DFT results

LaZn₂Si₂ (P4/mmm, tetragonal), in the Mg₂LaSi₂ lattice by DFT-PBEsol -> phonon-limited basal-plane resistivity at 300 K 38.77 μΩ cm, phonon-limited electrical resistivity ρ_c at 300 K 43.45 μΩ cm, EPC constant λ 0.977, mean free path of electrons at 300 K 5.227 nm
TaTiLaO₆ (P3̄1c, trigonal), +1% biaxial strain in (0001), no Poisson relaxation by DFT-PBEsol -> lowest zone-centre optic mode frequency (negative when imaginary) -30.11 cm-1, average ε_∞ 4.988, polarization-averaged long-wavelength refractive index 2.233, birefringence Δn (n_e − n_o) -0.247
GaTe (gallium telluride) (R3̄m, rhombohedral), +1.5% strain applied along the [112̄0] axis by rVV10 (remark: without LO-TO splitting) -> maximum zone-center phonon frequency (no LO-TO splitting) 264 cm-1; vs experimental value: unstrained GaTe (C2/m): highest zone-centre phonon 284 cm⁻¹ (Raman scattering)
WPd2 (Immm), +3% biaxial strain in the (001) plane by AM05 -> D(E) averaged from about 0.2 eV below to about 0.2 eV above E_F 0.588 states/eV per atom, mean Fermi velocity ⟨v_F⟩ 5.045 10⁵ m/s, strain energy 40.40 meV atom⁻¹, average in-plane stress (σ_xx + σ_yy)/2 (tensile > 0) 14.27 GPa
FeTaO₄ (iron(III) tantalate) (F222, orthorhombic) by vdW-DF-cx -> atomic volume 12.2 Å³ per atom
Cu2ScAlCl8 (C2) by DFT-r2SCAN -> calculated energy gap 2.62 eV
In₂S₃ (indium sulfide) (C2/m, monoclinic), biaxial ε_∥ = +2%, (001) plane by PET-OMat-S+D3(BJ) (machine-learned potential) -> atomic volume 23.4 Å³ per atom; vs experimental value: unstrained In2S3 (R-3c): volume 21.83 Å³/atom (diffraction)
TiRh4Pt (F-43m) by DFT-PBEsol (remark: without LO-TO splitting) -> maximum zone-center phonon frequency (no LO-TO splitting) 376 cm-1